At the linear response in r2SCAN level, Ti4N3 [C2/m] shows an electron-phonon coupling strength of 0.40. At the linear response in r2SCAN level, InMg2B2 [R-3m] (spin-orbit: if heavy) shows an electron-phonon coupling strength of 0.43. According to linear response in r2SCAN, Al3Ni2La5 [Cmcm] has an electron-phonon coupling strength of 0.85. At the linear response in r2SCAN level, Nb3Mg2LiB12 [P6/mmm] (spin-orbit: if heavy) shows an electron-phonon coupling strength of 0.36. According to linear response in r2SCAN, Sc4O5 [I4/m] (spin-orbit: if heavy) has an electron-phonon coupling strength of 0.47. At the linear response in r2SCAN level, C14 Laves phase ScTc2 [P63/mmc] (spin-orbit: if heavy) shows an electron-phonon coupling strength of 1.70. At the linear response in r2SCAN level, CuYCa3Si7 [P-6m2] (spin-orbit: if heavy) shows an electron-phonon coupling strength of 0.68. At the linear response in r2SCAN level, C40 niobium digermanide shows an electron-phonon coupling strength of 0.75. In the lab, it shows an electron–phonon coupling constant of 0.51 (by McMillan's formula from the critical temperature, from the heat capacity, on a single crystal).